Calculated properties

Task: estimate the HSE06 hybrid DFT result for orthorhombic Zn₄CdSe₄S (#44).
Answer: calculated band-gap energy 2.30 eV

Task: estimate the HSE06 hybrid DFT result for YBi7Ge8Te20 (P3m1).
Answer: calculated band-gap energy 1.20 eV

Task: estimate the HSE06 hybrid DFT result for orthorhombic SiNF (#31).
Answer: calculated band-gap energy 6.86 eV

Task: estimate the HSE06 hybrid DFT result for AlTeI (Pnnm).
Answer: calculated band-gap energy 3.11 eV

Task: estimate the HSE06 hybrid DFT result for monoclinic tetraphosphorus hexasulfide (#11).
Answer: calculated band-gap energy 3.10 eV

Task: estimate the r2SCAN+rVV10 result for tetragonal Bi₃PbIn₄ (#140).
Answer: calculated band-gap energy 0.00 eV

Task: estimate the HSE06 hybrid DFT result for trigonal Sn₂ZrO₆ (#162).
Answer: calculated band-gap energy 5.02 eV

Q: What does HSE06 hybrid DFT give for monoclinic neodymium tantalate (#13) (remark: 4f levels left out)?
A: The calculated band-gap energy is 5.58 eV.

Task: estimate the HSEsol result for orthorhombic In₅As₃Se₃ (#25).
Answer: calculated band-gap energy 0.85 eV

Q: What does HSE06 hybrid DFT give for rhombohedral InSiS₃ (#148)?
A: The calculated band-gap energy is 2.49 eV.

Task: estimate the r2SCAN+rVV10 result for orthorhombic PtCa₂N₂ (#71).
Answer: calculated band-gap energy 0.00 eV

Task: estimate the r2SCAN+rVV10 result for triclinic GaKH₄P₄O₁₄ (#2).
Answer: calculated band-gap energy 6.19 eV

Q: What does r2SCAN meta-GGA give for Ca3La2Ag3CrF18 (P1)?
A: The calculated band-gap energy is 2.88 eV.

Q: What does HSE06 hybrid DFT give for Ba2CdTeO6 (Fm-3m)?
A: The calculated band-gap energy is 2.97 eV.
In experiments on Ba2CdTeO6 (I4/m), the band gap is 3.3 eV (powder, diffuse reflectance).

Task: estimate the HSE06 hybrid DFT result for triclinic InMg₄Na₃Si₈O₂₂F₂ (#1).
Answer: calculated band-gap energy 6.08 eV

Q: What does HSE06 hybrid DFT give for SiB3 (Imma)?
A: The calculated band-gap energy is 2.18 eV.
In the lab, SiB3 (Imma) shows a band gap of 2.0 eV (diffuse reflectance).

Task: estimate the HSE06+D3 result for orthorhombic Au₂GeSe₂S (#36).
Answer: calculated band-gap energy 0.35 eV

Q: What does HSE06 hybrid DFT give for KNa2Sb (Fm-3m)?
A: The calculated band-gap energy is 1.50 eV.
As measured, KNa2Sb (Fm-3m) has a band gap of 1.0 eV.

Q: What does r2SCAN+rVV10 give for orthorhombic tungsten difluoride dioxide (#26)?
A: The calculated band-gap energy is 2.85 eV.

Q: What does HSE06 hybrid DFT give for orthorhombic InScTe₃ (#36)?
A: The calculated band-gap energy is 1.06 eV.

Q: What does HSE06 hybrid DFT give for monoclinic barium trimolybdate (#14)?
A: The calculated band-gap energy is 3.88 eV.

Q: What does r2SCAN meta-GGA give for orthorhombic AlGaNiO₄ (#74)?
A: The calculated band-gap energy is 2.25 eV.

Q: What does DD-RSH-CAM with spin-orbit coupling give for LiLaO2 (P21/c)?
A: The calculated band-gap energy is 6.39 eV.

Q: What does G0W0 with spin-orbit coupling give for monoclinic Cd₂HgSe₃ (#9)?
A: The calculated band-gap energy is 0.78 eV.